DFT results

Within AM05, CFeV in P3m1, no. 156 (remark: doubtful: it includes the strain energy of another functional's geometry) is found to have a formation energy per atom of -0.2 eV/atom.

Within PBEsol, Ce2SnO6 in P-3m1 is found to have a formation energy per atom of -2.8 eV/atom.

Within r2SCAN, SrLaSn2O6 in R32 (remark: doubtful: it includes the strain energy of another functional's geometry) is found to have a formation energy per atom of -2.5 eV/atom.

KBrF4 in I4/mcm was studied in PET-MAD-S 1.6 (machine-learned potential), where its formation energy per atom equals -1.8 eV/atom. Experiment gives it a formation enthalpy of -967.4 kJ/mol (quoted from Shagalov's 2010 dissertation).

Hf3NbO8 in P-4m2 was studied in r2SCAN (remark: doubtful: it includes the strain energy of another functional's geometry), where its formation energy per atom equals -3.5 eV/atom.

ordered Mg0.75Hg0.25Te in R3m, no. 160 was studied in rev-vdW-DF2, where its formation energy per atom equals -0.7 eV/atom.

Within PBEsol, ordered Hf0.25Zr0.75Se2 in Cmmm, no. 65 is found to have a formation energy per atom of -1.0 eV/atom.

Within PBEsol, HfO6Pb2Ru in P4/mmm, no. 123 (remark: doubtful) is found to have a formation energy per atom of -1.7 eV/atom.

Within optB88-vdW, CNNbZr in P4mm, no. 99 (ordered P4mm structure with 17% unlike-atom pairs) (remark: doubtful: it includes the strain energy of another functional's geometry) is found to have a formation energy per atom of -1.2 eV/atom.

Nb2O6PbSr in P4/mmm, no. 123 was studied in SevenNet-0 (machine-learned potential), where its formation energy per atom equals -2.4 eV/atom.

ordered WS1.5Se0.5 in P-6m2, no. 187 (ordered P-6m2 structure with 15% unlike-atom pairs) was studied in r2SCAN (remark: doubtful: it includes the strain energy of another functional's geometry), where its formation energy per atom equals -0.8 eV/atom.

Within PBEsol+D3(BJ), CuSe in P4/nmm, no. 129 (remark: doubtful: it includes the strain energy of another functional's geometry) is found to have a formation energy per atom of 0.0 eV/atom. As measured, CuSe (α, P63/mmc) has a formation enthalpy of -39.5 kJ/mol, or -0.205 eV/atom (298.15 K, direct synthesis calorimetry).

Within PBE+D3(BJ), GaAlS3 in Cm (remark: doubtful: it includes the strain energy of another functional's geometry) is found to have a formation energy per atom of -0.9 eV/atom.

NiTe in R-3m, no. 166 was studied in LDA, where its formation energy per atom equals 0.0 eV/atom. Measurements on NiTe (NiAs type, P63/mmc) find a formation enthalpy of -8.52 kcal/mol (298 K).

Ga3InS2Se2 in P3m1, no. 156 was studied in optB88-vdW, where its formation energy per atom equals -0.7 eV/atom.

Within PBE, InGaSb2 in Pmc21 is found to have a formation energy per atom of -0.1 eV/atom.